First-principles data

According to DFT-r2SCAN, Ca2SnP2Cl2 [Pm, monoclinic] (remark: doubtful: it includes the strain energy of another functional's geometry) has a formation energy per atom of -1.4 eV/atom.
According to PET-OMAD-S (machine-learned potential), an isolated sheet of 2H-TaS2 [P6_3/mmc, hexagonal] (1 ML) (remark: doubtful: it includes the strain energy of another functional's geometry) has a formation energy per atom of -1.1 eV/atom.
According to SevenNet-0 (machine-learned potential), Al5Cu2Ni3 [C2/m, monoclinic] has a formation energy per atom of -0.5 eV/atom.
According to SCAN, Hf3Nb5C5N3 [Amm2] (remark: doubtful: it includes the strain energy of another functional's geometry) has a formation energy per atom of -1.1 eV/atom.
At the r2SCAN+D3(BJ) level, HfPtS2Se2 [Pm, monoclinic] shows a formation energy per atom of -1.0 eV/atom.
According to DFT-PBEsol, InGaSb2 [P3m1, trigonal] has a formation energy per atom of -0.1 eV/atom.
At the DFT-PBEsol level, NiAs-type CrSb shows a formation energy per atom of 0.1 eV/atom. When it is measured, the formation enthalpy is -5.999 kJ/mol, or -0.03109 eV/atom (powder, 298 K, high-temperature direct synthesis calorimetry).
At the r2SCAN+D3(BJ) level, a sheet of NaTiWO4 [P3m1] (1 layer) shows a formation energy per atom of -2.2 eV/atom.
At the DFT-r2SCAN level, Co2Pt3CuAl6 [Pmm2] (remark: doubtful: it includes the strain energy of another functional's geometry) shows a formation energy per atom of -0.7 eV/atom.
At the DFT-r2SCAN level, SnSiO4 [Pmn21] shows a formation energy per atom of -2.3 eV/atom.
At the DFT-r2SCAN level, an isolated sheet of 2H-MoTe2 [P6_3/mmc, hexagonal] (1 ML) (remark: doubtful: it includes the strain energy of another functional's geometry) shows a formation energy per atom of -0.3 eV/atom.
According to PET-MAD-S 1.6 (machine-learned potential), InAl2P2As [P3m1, trigonal] has a formation energy per atom of -0.6 eV/atom.